C20H18I4N4O2 (P-1): calculated and measured properties

### Volume
| source | value | notes |
|---|---|---|
| r²SCAN+rVV10 | 12.89 Å³/atom | calculated |
| lab | 14.11 Å³/atom | 273 K, diffraction |